DFT results

Compound, Space group, Case, Theory, Cell volume per atom [Å³/atom], lab value
Pb3S2Te, I4/mmm, -0.5% uniaxial strain along [001], DFT-LDA, 27.4, -
hafnium titanium oxide (HfTi3O8), C2/m, +1.6% uniaxial strain along [001], GFN1-xTB (tight binding), 9.7, -
α-PbCsI3, Pm-3m, -, GGA-PBE, 53.5, "PbCsI3 (Pnma): volume = 47.46 Å³/atom (295 K, diffraction)"
intermetallic LiTaRu2, Fm-3m, -, MACE-MPA-0 (machine-learned potential), 14.4, -
B6P, R-3m, -, PET-OMat-S (machine-learned potential), 8.8, -
ZrOS, F-43m, -, GGA-PBE, 16.0, ZrOS (P213): volume = 15.40 Å³/atom (diffraction)
TaSi3C2Ge2, P3m1, -, GGA-PBE, 15.1, -
beta-Y2Si2O7, C2/m, -1.6% biaxial strain in the (100) plane, GGA-PBE, 13.1, "unstrained Y2Si2O7 (C2/m): volume = 12.91 Å³/atom (100 K, diffraction)"
Al8Se5S3, Pm, -, PBE+D3(BJ), 23.5, -
copper tin fluoride (Cu2SnF6), P-31m, -, SevenNet-0 (machine-learned potential), 13.3, -
MoW4CAs4, P3m1, -, r²SCAN, 14.9, -
intermetallic RuAl2Co, Fm-3m, at 15 GPa, GGA-PBEsol, 11.5, -
Na2O, Fm-3m, -, GGA-PBE, 14.6, volume = 14.25 Å³/atom (diffraction)
cadmium zinc sulfide (CdZn3S4), P3m1, +2.4% uniaxial strain along [0001], Stillinger-Weber (force field), 21.2, -
Ga2Al2SbAs3, Pm, -, GGA-PBEsol, 24.2, -
intermetallic V12AlSn3, Pmmm, -, PET-OMat-S (machine-learned potential), 15.0, -
C49 TiSi2, -, +1% uniaxial strain along [010], MACE-MPA-0 (machine-learned potential), 14.4, unstrained TiSi2 (Fddd): volume = 14.14 Å³/atom (diffraction)
barium cobalt phosphide (BaCo8P4), I4/m, -, GGA-PBE, 13.3, -
strontium titanium zirconium oxide (Sr2TiZrO6), P4/mmm, -, PBE+U, 13.5, -
tantalum vanadium oxide (TaVO5), Pmm2, -, GGA-PBEsol, 12.9, TaVO5 (Pnma): volume = 16.19 Å³/atom (diffraction)
cesium scandium silver chloride (Cs2ScAgCl6), I4/mmm, -, GGA-PBEsol, 27.5, -
NiFe, I41/amd, -, GGA-PBEsol, 10.8, NiFe (P4/mmm): volume = 11.49 Å³/atom (diffraction)
yttrium thallium germanide (YTlGe), Cmcm, -, DFT-LDA, 22.6, -
intermetallic AuCuSnBi, P3m1, -2% biaxial strain in the (11-20) plane, r²SCAN, 21.9, -